At the DFT (r2SCAN) level, CrVO4-type titanium(III) phosphate shows a formation energy per atom of -2.78 eV per atom.
According to r2SCAN+U, TbVO3 in Pnma has a formation energy per atom of -3.30 eV per atom.
According to DFT (r2SCAN), Hf2Se3 in #9 has a formation energy per atom of -1.46 eV per atom.
At the DFT (r2SCAN) level, Tb4C2N in #12 shows a formation energy per atom of -0.82 eV per atom.
At the r2SCAN+rVV10 level, Rb2CuTaTe4 in #70 shows a formation energy per atom of -0.75 eV per atom.
At the rev-vdW-DF2 level, HfSb in #63 shows a formation energy per atom of -0.55 eV per atom.
At the r2SCAN+rVV10 level, Tb10In3Bi3 in #189 shows a formation energy per atom of -0.74 eV per atom.
At the r2SCAN+U level, SnVO4 in #113 shows a formation energy per atom of -2.19 eV per atom.
According to DFT (r2SCAN), Ca5Si2Bi in #140 has a formation energy per atom of -0.76 eV per atom.
According to DFT (r2SCAN), perovskite YRuO3 has a formation energy per atom of -2.44 eV per atom.
According to hybrid DFT (HSE06), wakefieldite (yttrium orthovanadate) has a formation energy per atom of -3.15 eV per atom.
According to hybrid DFT (HSE06), CuIn3P2Te2 in #115 has a formation energy per atom of -0.37 eV per atom.
At the r2SCAN+rVV10 level, Sr3MgIn in Cmcm shows a formation energy per atom of -0.26 eV per atom.
At the DFT (LDA) level, ordered LaTe0.75S0.25 in #166 shows a formation energy per atom of -1.77 eV per atom.
According to DFT (r2SCAN), B2 PtAl has a formation energy per atom of -0.98 eV per atom. When PtAl (P213) is measured, the formation enthalpy is -199.9 kJ/mol, or -1.036 eV/atom (quoted from the de Boer and Pretorius compilations).
At the DFT (r2SCAN) level, Hf5Sb3N in #193 shows a formation energy per atom of -0.80 eV per atom.